{"formula": "Nd2Pt2Pb", "sg": "P4/mbm", "xc": "PBE", "density ρ [g/cm3]": 11.91, "E_hull (compound itself excluded from the hull) [meV per atom]": -18, "DOS(EF) [per eV per atom]": 0.55}
{"formula": "cubic InLiRb2F6", "sg": "Fm-3m, no. 225", "xc": "PBE0", "calculated minimum direct band gap [eV]": 8.56, "density ρ [g/cm3]": 4.47, "E_hull (compound itself excluded from the hull) [meV per atom]": -1}
{"formula": "hexagonal Mo3S4", "sg": "P63/m, no. 176", "xc": "r2SCAN", "volume [A^3/atom]": 18.4, "expt.": "Mo3S4 (R-3): volume = 18.99 Å³/atom (diffraction)"}
{"formula": "tetragonal gadolinium tetraboride (GdB4)", "sg": "P4/mbm, no. 127", "xc": "r2SCAN", "volume [A^3/atom]": 10.3}
{"formula": "orthorhombic FeCoMgO4", "sg": "Imma, no. 74", "xc": "HSE06", "net spin moment [μ_B/atom]": 0.14}
{"formula": "hexagonal vanadium monoxide (VO)", "sg": "P-6m2, no. 187", "xc": "r2SCAN+U", "formation energy [eV atom⁻¹]": -2.06, "expt.": "VO (face-centred cubic, Fm-3m): formation enthalpy = -431.8 kJ/mol, or -2.238 eV/atom (298 K)"}
{"formula": "hexagonal GaIrY", "sg": "P-62m, no. 189", "case": "spin-paired calculation", "xc": "r2SCAN", "volume [A^3/atom]": 19.0}
{"formula": "rhombohedral CrNaN2", "sg": "R-3m, no. 166", "xc": "r2SCAN", "volume [A^3/atom]": 9.9}
{"formula": "trigonal rubidium hexafluorohafnate (Rb2HfF6)", "sg": "P-3m1, no. 164", "xc": "DD-r2SCANH with spin-orbit coupling", "calculated Eg [eV]": 13.14}
{"formula": "tetragonal AgKSe", "sg": "P4/nmm, no. 129", "xc": "r2SCAN", "density ρ [g/cm3]": 4.80, "E_hull (compound itself excluded from the hull) [meV per atom]": 19, "E_coh [eV atom⁻¹]": 2.89, "expt.": "density = 4.84 g/cm³ (PbFCl type, X-ray density, X-ray diffraction)"}
{"formula": "tetragonal Al7NiCrV", "sg": "I4/mmm, no. 139", "case": "spin-paired calculation", "xc": "r2SCAN", "volume [A^3/atom]": 13.7}
{"formula": "TlAgCd2Se4", "sg": "I-4", "xc": "r2SCAN+rVV10", "formation energy [eV atom⁻¹]": -0.46}
{"formula": "tetragonal tellurium (Te)", "sg": "I4/mcm, no. 140", "xc": "PBE", "density ρ [g/cm3]": 5.42, "E_hull (compound itself excluded from the hull) [meV per atom]": 114, "E_coh [eV atom⁻¹]": 2.30, "DOS(EF) [per eV per atom]": 0.31, "expt.": "Te (P3121): cohesive energy = 199 kJ/mol, or 2.06 eV per atom (enthalpy of atomization); Te (hexagonal (trigonal symmetry), P3121): density = 6.24 g/cm³ (298 K)"}
{"formula": "MgHg(SeO3)2", "sg": "P21/c", "xc": "r2SCAN", "formation energy [eV atom⁻¹]": -1.24}
{"formula": "4H-BaMnO3", "sg": "P63/mmc", "xc": "r2SCAN", "calculated minimum direct band gap [eV]": 2.36}
{"formula": "hexagonal Sn2TcZr6", "sg": "P-62m, no. 189", "xc": "r2SCAN", "net spin moment [μ_B/atom]": 0.00}
{"formula": "K2O3(ClO4)", "sg": "Pmn21", "case": "species: O2, start: crystal", "xc": "r2SCAN", "remark": "the crystal is unstable", "O2 release energy [eV per molecule]": -0.17}
{"formula": "BaMn2O3", "sg": "Immm", "xc": "r2SCAN", "volume [A^3/atom]": 14.0, "expt.": "volume = 14.23 Å³/atom (diffraction)"}
{"formula": "hexagonal Os3Ni4W", "sg": "P-6m2, no. 187", "xc": "r2SCAN", "volume [A^3/atom]": 12.8}
{"formula": "pyrochlore-type lanthanum zirconate", "xc": "Slack's formula on r2SCAN's elastic constants", "lattice thermal conductivity at room temperature from the Slack model [W m-1 K-1]": 9.2, "expt.": "thermal conductivity = 1.6 W/(m K) (pyrochlore, approximate)"}
{"formula": "CaHgPb", "sg": "P63mc", "xc": "r2SCAN", "volume [A^3/atom]": 27.9, "expt.": "CaHgPb (P63/mmc): volume = 25.62 Å³/atom (diffraction)"}
{"formula": "2H-lead iodide", "xc": "r2SCAN+rVV10", "volume [A^3/atom]": 42.4, "expt.": "volume = 41.79 Å³/atom (diffraction)"}
{"formula": "Pb2Bi4Sb2Te11", "sg": "R3m", "xc": "HSE06", "calculated minimum direct band gap [eV]": 0.83}
{"formula": "Rh2RuO6", "sg": "P42/mnm", "xc": "PBEsol", "density ρ [g/cm3]": 7.25, "DOS(EF) [per eV per atom]": 0.42}